First-principles data

PBE+D3(BJ) gives ZrSnS2Se2 in Pm (+3.6% biaxial strain in the (100) plane) a strain energy Es of 18.66 meV atom⁻¹ and an avg. in-plane stress (+ = tension) of 3.467 GPa.

GFN1-xTB (tight binding) gives AsB in #194 (+1% biaxial strain in the (0001) plane) a cell volume per atom of 17 Å^3/atom. When unstrained AsB (F-43m) is measured, the volume is 13.63 Å³/atom (diffraction).

PBEsol gives AgAu2In in #25 (+3.6% shear strain between [001] and [100]) a near-Fermi-level density of states (DOS, window half-width ≈ 0.2 eV) of 0.260 states/eV per atom, an average electron speed at the Fermi level of 11.41 10⁵ m/s, a strain energy Es of 2.656 meV atom⁻¹ and a shear component of the stress tensor of 1.477 GPa.

r2SCAN predicts that B1 LaTe has a heat of formation of -1.8 eV/atom. Experiment gives LaTe (Fm-3m) a formation enthalpy of -279.2 kJ/mol (298 K, Knudsen effusion mass spectrometry).

B3LYP gives 4H-Si in #194 a calculated band gap of 2.0 eV. In the lab, Si (crystalline, Fd-3m) shows a band gap of 1.1 eV.

optB88-vdW gives cubic BaO3Sn in #221 a calculated band gap of 0.4 eV. In the lab, it shows a band gap of 3.1 eV (perovskite).

r2SCAN predicts that Cs2H6Pt in #225 has a Poisson's ratio from the Hill-averaged bulk and shear moduli of 0.323, a speed of sound (longitudinal, polycrystalline) of 2.247 km/s, a transverse sound velocity vt of the polycrystalline aggregate of 1.149 km/s and a Debye temperature ΘD from the average sound velocity of 140.8 K.

TPSS predicts that RuCoSnAl in P4mm has a net spin moment of 0.1 Bohr magnetons per atom.

r2SCAN gives C2SiTi in #160 (+1% biaxial strain in the (0001) plane) an effective mass of electrons of 0.81 m_0.

WC predicts that Co9Ta2W in #160 (remark: doubtful: it includes the strain energy of another functional's geometry) has a heat of formation of -0.2 eV/atom.

WC gives PdPt2RuSi4 in #6 a near-Fermi-level density of states (DOS, window half-width ≈ 0.2 eV) of 0.280 states/eV per atom.

r2SCAN predicts that Co2In9K in #191 has an a of 8.759 Å, a cell length c of 4.236 Å, a calculated density of 7.023 g/cm3, a mean nearest-neighbour (NN) spacing of 2.787 Å, a shortest bond length from K to its first coordination sphere of 3.820 Å and a maximum first-shell bond length around potassium of 4.380 Å. As measured, it has a = 8.791, c = 4.236 Å (293 K, diffraction).